Calculated properties

| Formula | Symmetry | Case | measured | Theory | Remark | Atomic volume [A^3/atom] |
|---|---|---|---|---|---|---|
| Cu3Au-type Au3Li | - | - | volume = 15.68 Å³/atom (diffraction) | DFT-r2SCAN | - | 16.6 |
| Zr3VC2N2 | R3m | - | - | DFT-PBEsol | - | 11.3 |
| Pb3Zr2TiO9 | Amm2 | -4.5% biaxial strain in the (100) plane | - | DFT-PBE | - | 13.5 |
| SrCaScReO6 | F-43m | - | - | DFT-PBEsol | - | 12.5 |
| CoCu | P-6m2 | - | - | MACE-MPA-0 (machine-learned potential) | - | 11.5 |
| ZrMoCN | P3m1 | uniaxial strain ε = -3% along [0001] | - | DFT-PBEsol | - | 11.3 |
| AgSbNb2O7 | I-4m2 | at 2.5 GPa | - | r2SCAN+rVV10 | - | 14.0 |
| AgSe | C2/c | - | - | PW91 | doubtful: it relaxed to a cell whose proportions differ from the given one's by over 8% | 23.5 |
| GeHf2O6 | C222 | - | - | DFT-PBE | - | 22.6 |
| rock-salt titanium monocarbide | Fm-3m | +3% biaxial strain parallel to (111) | unstrained TiC (Fm-3m): volume = 10.13 Å³/atom (diffraction) | DFT-PBEsol | - | 10.3 |
| Mn3Co6Al2Sb | P-3m1 | - | - | DFT-PBE | - | 12.2 |
| ordered W0.5Mo0.5SeTe | P-6m2 | -2.25% biaxial strain parallel to (0001) | - | optB88-vdW | - | 23.5 |
| ordered In0.4Al0.6As | I-4m2 | - | - | PET-OMat-S+D3(BJ) (machine-learned potential) | - | 24.9 |
| SmTiO2S | P4/mmm | - | - | DFT-PBE | - | 15.2 |
| titanium disilicide (TiSi2) | Immm | - | TiSi2 (Fddd): volume = 14.14 Å³/atom (diffraction) | PET-OMat-S (machine-learned potential) | - | 14.2 |
| Sr2Ti2Sb2OF2 | I4/mmm | +1.5% biaxial strain parallel to (001) | - | PET-OMat-S (machine-learned potential) | - | 20.5 |
| RbFeF4 | P4/mmm | +2% biaxial strain in the (001) plane | unstrained RbFeF4 (Pbcm): volume = 15.30 Å³/atom (diffraction) | PET-OMat-S (machine-learned potential) | - | 17.5 |
| InBiOF5 | C2/m | - | - | DFT-PBEsol | - | 14.6 |
| ScAlN2 | C2/m | -0.8% biaxial strain in the (010) plane | - | DFT-PBE | - | 10.0 |
| Sr2TiSnO6 | P4/mcc | - | - | rigid-ion Morse (force field) | doubtful | 12.8 |
| ordered MoSe1.5Te0.5 | P3m1 | - | - | PBE+D3(BJ) | - | 20.8 |
| NbPtS4 | P2/m | at 2 GPa | - | GFN1-xTB (tight binding) | - | 15.8 |
| ordered Sn0.2Si0.3Ge0.5 | I-4m2 | uniaxial strain ε = -1.6% along [110] | - | DFT-PBEsol | - | 23.7 |
| Sc6CoTe2 | P-62m | -0.5% uniaxial strain along [0001] | - | PET-MAD-S 1.6 (machine-learned potential) | - | 21.5 |